Computed values

PBEsol gives Zr₂Co (space group I4/mcm) a lattice parameter along the a axis of 6.261 Å and a c of 5.407 Å. In the lab, Zr2Co (I4/mcm) shows a = 6.367, c = 5.513 Å (CuAl2 type).
vdW-DF3-opt2 gives Heusler Ni₂MnSn (space group Fm3̄m) a heat of formation of -0.15 eV atom⁻¹. In the lab, it shows a formation enthalpy of -118.8 kJ/mol (298 K, direct reaction calorimetry).
revPBE+D3 predicts that antifluorite K₂Se (space group Fm3̄m) has an atomic volume of 37.0 Å³/atom. As measured, K2Se (Fm-3m) has a volume of 37.69 Å³/atom (diffraction).
r²SCAN+D3 gives Cr₂N (space group P3̄1m) a lattice parameter along the a axis of 4.826 Å and a c of 4.515 Å. When it is measured, a = 4.759 Å (hexagonal).
HSEsol predicts that Ta₂NiS₅ (space group Cmcm) has a lattice parameter along the a axis of 3.392 Å, a lattice constant b of 12.620 Å and a c of 15.001 Å. In the lab, it shows a = 3.415, b = 12.146, c = 15.097 Å (orthorhombic, earlier experimental structure determination, on the paper's own axes).
AM05 gives Cr₂(SO₄)₃ (space group R3̄) a lattice parameter along the a axis of 8.185 Å and a c of 22.079 Å. As measured, it has a = 8.132, c = 21.943 Å (hexagonal).
PBEsol gives Tl₄CdI₆ (space group P4/mnc) a heat of formation of -0.59 eV atom⁻¹.
revTPSS gives galena (PbS) a shear modulus of a randomly oriented polycrystal of 30.0 GPa, an effective isotropic Young modulus Y of 76.5 GPa, an isotropic Poisson ratio ν of 0.276, a c11 of 141 GPa, a c12 of 14.9 GPa and a c13 of 14.9 GPa. As measured, it has a shear modulus of 31.9 GPa (295 K, Voigt-Reuss-Hill average of measured elastic constants), a Young's modulus of 84 GPa (cubic, 293 K, polycrystal average from single-crystal data), a Poisson's ratio of 0.28 (300 K, ultrasonic pulse-echo), a C11 of 127 GPa (galena, single crystal, 298 K) and a C12 of 29.8 GPa (cubic).